According to MACE-MPA-0 (machine-learned potential), NbNiAl2 [I-4m2] (remark: without LO-TO splitting) has a highest zone-center phonon of 354 cm⁻¹. According to SevenNet-l3i5 (machine-learned potential), ZrCr2N3 [Immm] (remark: without LO-TO splitting) has a highest zone-center phonon of 512 cm⁻¹. According to DFT-PBEsol, L10 FePd [P4/mmm] (at 7.5 GPa) (remark: without LO-TO splitting) has a highest zone-center phonon of 271 cm⁻¹. According to DFT-PBEsol, La2Si2O7 [P21/m] (+1.5% biaxial strain in the (001) plane, other dimensions held) (remark: without LO-TO splitting) has a highest zone-center phonon of 981 cm⁻¹. According to DFT-PBE, RbAu3Se2 [P-3m1] (+1.5% uniaxial strain along [0001], other dimensions held) (remark: without LO-TO splitting) has a highest zone-center phonon of 233 cm⁻¹. At the DFT (LDA) level, LaYAl2O6 [R32, no. 155] (remark: without LO-TO splitting) shows a highest zone-center phonon of 777 cm⁻¹. According to SevenNet-l3i5 (machine-learned potential), Pb2TiRuO6 [I4/m, no. 87] (remark: without LO-TO splitting) has a highest zone-center phonon of 759 cm⁻¹. At the MACE-MPA-0+D3(BJ) (machine-learned potential) level, In7N2P3As2 [Cm, no. 8] (remark: without LO-TO splitting) shows a highest zone-center phonon of 480 cm⁻¹. At the DFT-PBEsol level, zirconium mononitride [Fm-3m, no. 225] (same cell size and shape as TiN) (remark: without LO-TO splitting) shows a highest zone-center phonon of 739 cm⁻¹. According to DFT-PBEsol, rock-salt MnS [Fm-3m] (on the lattice of CdS) (remark: doubtful; without LO-TO splitting) has a highest zone-center phonon of 75 cm⁻¹. As measured, unstrained MnS (rock salt, Fm-3m) has a highest zone-centre phonon of 185 cm⁻¹ (infrared reflectance). According to DFT (r2SCAN), ZrMoN2 [P4/mmm, no. 123] (remark: without LO-TO splitting) has a highest zone-center phonon of 490 cm⁻¹. According to DFT-PBEsol, Cs2LiBiBr6 [Fm-3m, no. 225] (remark: without LO-TO splitting) has a highest zone-center phonon of 205 cm⁻¹. According to SevenNet-0 (machine-learned potential), Ba3O2Te [I4/mmm, no. 139] (remark: without LO-TO splitting) has a highest zone-center phonon of 353 cm⁻¹. According to PET-OMat-S+D3(BJ) (machine-learned potential), LuNiP [F-43m] (remark: without LO-TO splitting) has a highest zone-center phonon of 264 cm⁻¹. According to PBE+D3(BJ), SnSSe [P2/m, no. 10] (uniaxial strain ε = +1% along [001]) (remark: without LO-TO splitting) has a highest zone-center phonon of 300 cm⁻¹. At the DFT-PBEsol level, ordered Al0.5Ga0.5N [R-3m, no. 166] (same cell size and shape as ScGaN2) (remark: without LO-TO splitting) shows a highest zone-center phonon of 554 cm⁻¹. At the MACE-MPA-0 (machine-learned potential) level, ordered In1.5Al0.5O3 [R3, no. 146] (remark: without LO-TO splitting) shows a highest zone-center phonon of 607 cm⁻¹. At the MACE-MPA-0 (machine-learned potential) level, a sheet of BiInSe3 (remark: without LO-TO splitting) shows a highest zone-center phonon of 217 cm⁻¹. According to DFT-PBE, RbYS2 [R-3m, no. 166] ((11-20)-plane biaxial strain: -2%) (remark: without LO-TO splitting) has a highest zone-center phonon of 270 cm⁻¹. At the PET-OMat-S (machine-learned potential) level, GeSi7 [P-43m] (-2.25% biaxial strain in the (001) plane) (remark: without LO-TO splitting) shows a highest zone-center phonon of 510 cm⁻¹. According to SevenNet-l3i5 (machine-learned potential), B2 VRu ((001)-plane biaxial strain: -1%) (remark: without LO-TO splitting) has a highest zone-center phonon of 58 cm⁻¹. According to Stillinger-Weber (force field), Zn6SSe2Te3 [P3m1, no. 156] (remark: without LO-TO splitting) has a highest zone-center phonon of 411 cm⁻¹. According to DFT-PBEsol, ScInGaN3 [Imm2, no. 44] ((001)-plane biaxial strain: +2.4%) (remark: without LO-TO splitting) has a highest zone-center phonon of 605 cm⁻¹. According to DFT-PBEsol, ordered Cd0.5Zn0.5Te [P3m1, no. 156] (remark: without LO-TO splitting) has a highest zone-center phonon of 176 cm⁻¹. At the PET-OMat-S (machine-learned potential) level, ordered In0.75Ga0.25P [P-43m, no. 215] (uniaxial strain ε = -1.2% along [110]) (remark: without LO-TO splitting) shows a highest zone-center phonon of 320 cm⁻¹. According to DFT-PBEsol, Ga3InN4 [I4/mmm] (on the lattice of Sc3InN4) (remark: without LO-TO splitting) has a highest zone-center phonon of 500 cm⁻¹. According to DFT-PBEsol, SiGe [P3m1] (+0.75% uniaxial strain along [0001]) (remark: without LO-TO splitting) has a highest zone-center phonon of 477 cm⁻¹. Measurements on Si0.5Ge0.5 (diamond-type random alloy, Fd-3m) find a highest zone-centre phonon of 490 cm⁻¹ (film, 300 K, Raman scattering). At the SCAN level, MgS [F-43m] (+1.5% uniaxial strain along [111]) (remark: without LO-TO splitting) shows a highest zone-center phonon of 336 cm⁻¹. As measured, unstrained MgS (Fm-3m) has a highest zone-centre phonon of 240 cm⁻¹ (infrared spectroscopy). According to Stillinger-Weber (force field), Hg4S2SeTe [P3m1, no. 156] (remark: without LO-TO splitting) has a highest zone-center phonon of 335 cm⁻¹. At the DFT-PBEsol level, BAlP2 [R3m, no. 160] (remark: without LO-TO splitting) shows a highest zone-center phonon of 706 cm⁻¹. At the SevenNet-0 (machine-learned potential) level, IrNiCu4Ga4 [P4mm, no. 99] (remark: doubtful: it relaxed to a cell whose proportions differ from the given one's by over 8%; without LO-TO splitting) shows a highest zone-center phonon of 231 cm⁻¹. At the PET-OMAD-S (machine-learned potential) level, Al4P2NSb [Pmm2, no. 25] (remark: without LO-TO splitting) shows a highest zone-center phonon of 615 cm⁻¹.